DFT results

Calculations on MnFe2Se4 (I-42m, no. 121) with HSE06 yield a calculated minimum direct band gap of 1.67 eV.

Calculations on KIn2NbS4 (I-42m, no. 121) with r2SCAN yield a total magnetic moment per atom of 0.00 μB/atom.

Calculations on NiFe4S4 (Cmcm) with r2SCAN+rVV10 yield a heat of formation of -0.38 eV/atom.

Calculations on Li3TaS4 (I-42m, no. 121) with r2SCANh yield a calculated minimum direct band gap of 3.99 eV and a theoretical density of 3.16 g/cm³.

Calculations on RbPF6 (R-3) with r2SCAN0 yield an atomic volume of 14.0 Å3/atom.

With r2SCAN, we obtain for Ni5Be3 (P4/mmm, no. 123) a calculated energy band gap of 0.00 eV.

Calculations on Bi2ZnTiO6 (Cm) with vdW-DF3-opt2 yield a total magnetic moment per atom of 0.00 μB/atom.

With r2SCAN, we obtain for Na2CuBr4 (C2/m) a theoretical density of 3.61 g/cm³, an E_hull (compound itself excluded from the hull) of 30 meV per atom and a cohesive energy of 2.81 eV/atom.

With HSE06, we obtain for Tl4BaSBr4 (I4/mmm, no. 139) a calculated energy band gap of 2.82 eV.

In the lab, Ba3Ho4O9 (R3) shows a volume of 16.86 Å³/atom (diffraction). With r2SCAN, we obtain for Ba3Ho4O9 (R32, no. 155) an atomic volume of 16.8 Å3/atom.

With HSE06, we obtain for LuGaO3 (P63/mmc) an atomic volume of 12.0 Å3/atom.

With PBE, we obtain for Ta2B (I4/mcm) a bulk elastic modulus of 250 GPa.

With PBE+U, we obtain for MnV5O6 (C2/m, no. 12) (remark: the magnetic order is undecided) a maximum on-site magnetic moment of 4.23 μ_B, a magnetization of 0.00 T and an energetic preference for ferromagnetism over the lowest-lying alternative ordering of -220 meV per magnetic atom.

Calculations on CsTlTa2O6 (P4mm) with PBEsol yield an atomic volume of 16.7 Å3/atom.

Calculations on NaMgAlF6 (P-31c, no. 163) with r2SCAN yield a heat of formation of -3.68 eV/atom.

With r2SCAN, we obtain for Pa2CuSn6 (Fm-3m, no. 225) a theoretical density of 9.34 g/cm³, an E_hull (compound itself excluded from the hull) of 220 meV per atom, a cohesive energy of 4.05 eV/atom and an electronic density of states at the Fermi level N(EF) of 0.80 per eV per atom.